Compound  Space group  System  measured  Theory  Remark  Result
yttrium trichloride  -  two-dimensional (2D) nanosheet, in-plane strain: -1.5%, biaxial  -  LDA (VWN)  -  hole effective mass m_h* harmonically averaged over directions 1.470 m0
monoclinic Ni2BaAs2  C2/m  biaxially strained by -0.8% in the (001) plane  -  PBE+SOC  -  N(E) within ~0.2 eV of E_F 0.692 states/eV per atom
trigonal Ni3CoSi2  P-3m1  -  -  PBE  doubtful: the average over energy may be far from the value at the Fermi level itself, and can even change the other way  N(E) within ~0.2 eV of E_F 0.566 states/eV per atom
cubic V4BeCdO8  F-43m  -  -  LDA  -  V/N 9.4 A^3/atom
rhombohedral BiHg2Cl  R3m  -  -  MACE-MPA-0 (machine-learned potential)  -  V/N 36.8 A^3/atom
TiO2  Pnma  +2% biaxial strain in the (010) plane  unstrained TiO2 (P42/mnm): volume = 10.41 Å³/atom (diffraction)  PET-OMAD-S (machine-learned potential)  -  V/N 17.0 A^3/atom
8H-ZnS  P63mc  -1% biaxial strain in the (0001) plane  -  Stillinger-Weber (force field)  -  energy difference ΔE with respect to the unstrained lattice 1.401 meV/atom; average in-plane stress (tensile positive) -1.216 GPa
trigonal HfPbNSb  P3m1  -  -  PBE  -  calculated density 9.059 g cm⁻³; avg. NN distance r_NN 2.463 angstrom; length of lattice vector a 3.477 angstrom; lattice constant c 9.127 angstrom; average distance from the Hf site to its 3 nearest neighbors 2.055 angstrom
orthorhombic NiIrSi  Amm2  -  -  RPBE  -  V/N 13.3 A^3/atom
Li3FeN2  Ibam  -  -  MACE-MPA-0 (machine-learned potential)  without LO-TO splitting  ω_max(Γ) 530 cm⁻¹
trigonal CuPtAg  P3m1  -  -  PBE  -  calculated electronic band gap 0.00 eV
hexagonal MoSeTe  P-6m2  -  -  PBE+D3(BJ)  -  V/N 21.8 A^3/atom
SiZr2GeO8  Pmm2  at 0.5 GPa  -  PBE+D3(BJ)  -  distance from Zr to its farthest first-shell neighbor 2.016 angstrom; relative volume change -0.650 %
6H-carborundum  P63mc  P63mc before relaxation  volume = 10.36 Å³/atom (6-layer polytype, diffraction)  WC  -  V/N 10.5 A^3/atom
hexagonal calcium digermanide  P6/mmm  -  -  MACE-MPA-0 (machine-learned potential)  -  V/N 24.0 A^3/atom
BaMg2V2O8  R-3  -  -  PBE+U  -  ΔH_f -2.88 eV/atom